Compound & Symmetry & System & experimental value & Method & Remark & Theoretical E$_g$^dir [eV] \\
\hline
Pb5S2Se2Te & R-3m & (11-20) surface, 4.3 Å film & - & HSE03 & - & 1.909 \\
PbSnTe2 & P4/mmm & (110) surface, 12.7 Å film & - & r2SCAN & - & 0.839 \\
AgCuO & #95 & (100) slab, slab thickness = 13.2 Å & - & LAK & doubtful: the gap is so narrow that the bands may be crossed or inverted & 0.146 \\
Li$_2$NbBiO$_6$ & #148 & (11$\bar{2}$0) slab, slab thickness = 10.5 Å & - & HSE06@PBE & - & 2.331 \\
cristobalite silica & #92 & (001) slab, slab thickness = 10.3 Å & bulk SiO2 (P42/mnm): optical gap 8.75 eV (single crystal, 290 K, optical absorption threshold) & LDA & - & 3.720 \\
ordered WS$_{1.5}$Se$_{0.5}$ & #12 & ultrathin sheet, number of layers: 2 & - & PBEsol+D3(BJ) & - & 1.492 \\
ordered Mg$_{0.8}$Cd$_{0.2}$O & #71 & (010) slab, slab thickness = 4.4 Å & - & PBE+D3 & - & 2.213 \\
ordered Sn$_{0.5}$Si$_{0.5}$O$_2$ & #20 & - & - & PBE & - & 2.988 \\
SrPbZrTiO$_6$ & #82 & (100) slab, slab thickness = 5.7 Å & - & PBE & - & 3.319 \\
AgP2 & P21/c & (001) surface, 10.7 Å film & - & HSE06+D3(BJ) & doubtful: the step to a band edge, which was taken from another method's bands, may not hold here & 0.501 \\
schiavinatoite (BNbO$_4$) & - & - & - & HSE06@PBE & - & 5.003 \\
ordered Ga$_{0.5}$Al$_{0.5}$Sb & #160 & (11$\bar{2}$0) slab, slab thickness = 4.3 Å & - & revPBE+D3(BJ) & - & 1.490 \\
ordered W$_{0.5}$Mo$_{0.5}$S$_2$ & #6 & ultrathin sheet, number of layers: 2 & bulk W0.5Mo0.5S2 (alloy, 2H, P63/mmc): smallest direct gap 1.94 eV (80 K, reflectance spectroscopy) & HSE06@PBE & - & 2.229 \\
niobium nitride & #109 & (110) slab, slab thickness = 7.2 Å & - & HSE06@PBE & - & 0.456 \\
BiSb$_3$Te$_6$ & #6 & - & BiSb3Te6 (alloy, R-3m): band gap 0.17 eV (FTIR absorption edge) & HSE06 & - & 0.272 \\
Sc$_2$AlN$_3$ & #164 & (10$\bar{1}$0) slab, slab thickness = 10.8 Å & - & PBE & - & 1.024 \\
KLaHf$_2$O$_6$ & #44 & (100) slab, slab thickness = 8.8 Å & - & HSEsol & doubtful: the cells may differ in a second way, such as a distortion that only some of them made, so their differences needn't come from the stated change & 5.206 \\
hexagonal gallium(II) sulfide & - & - & smallest direct gap 2.79 eV (powder, diffuse reflectance) & LDA & - & 1.600 \\
ZrSnSSe$_3$ & #8 & ultrathin sheet, number of layers: 2 & - & LDA & - & 0.768 \\
Ga6TeSe5 & Cm & - & - & HSE06@PBE & - & 1.522 \\
tetragonal zirconia & - & (100) slab, slab thickness = 3.6 Å & ZrO2 (tetragonal, P42/nmc): smallest direct gap 5.87 eV (film, nanostructure, 5 nm layers in Al2O3 nanolaminate, Al2O3 absorption subtracted, optical transmission and reflection) & PBEsol & - & 3.602 \\
CdBe$_4$S$_3$Se$_2$ & #160 & - & - & HSE06 & - & 3.159 \\
platinum disulfide & #164 & ultrathin sheet, number of layers: 4 & - & rev-vdW-DF2 & - & 0.996 \\
ordered PbTe$_{0.25}$S$_{0.25}$Se$_{0.5}$ & #99 & - & - & HSE06 & - & 0.635 \\
PbSn2O3 & P21/m & (010) surface, 7.9 Å film & - & HSE06@PBE & - & 2.303 \\
PbSnSeTe & #160 & (11$\bar{2}$0) slab, slab thickness = 8.7 Å & - & HSEsol & - & 1.208 \\
NaBiO$_2$ & #15 & (001) slab, slab thickness = 4.8 Å & - & HSE06 & - & 3.484 \\
CuPt-type In$_{0.5}$Al$_{0.5}$P & - & (11$\bar{2}$0) slab, slab thickness = 6.1 Å & In0.5Al0.5P (alloy, F-43m): smallest direct gap 2.61 eV (film, 6e+17 carriers per cm³, p-type cladding layer in laser structure, photoreflectance) & HSE06@PBE & - & 1.312 \\
ordered Hf$_{0.25}$Zr$_{0.75}$Se$_2$ & #164 & ultrathin sheet, number of layers: 2 & - & PBE+D3(BJ) & - & 0.295 \\
ZnSnS$_2$ & #160 & ultrathin sheet, number of layers: 4 & - & LDA & - & 1.153 \\
chalcopyrite MgSnAs$_2$ & #122 & - & - & PBE+D3 & - & 0.546 \\
aluminum nitride & - & (10$\bar{1}$0) slab, slab thickness = 10.8 Å & bulk AlN (adamantine, P63mc): band gap 6.2 eV (300 K) & HSE06@PBE & - & 4.039 \\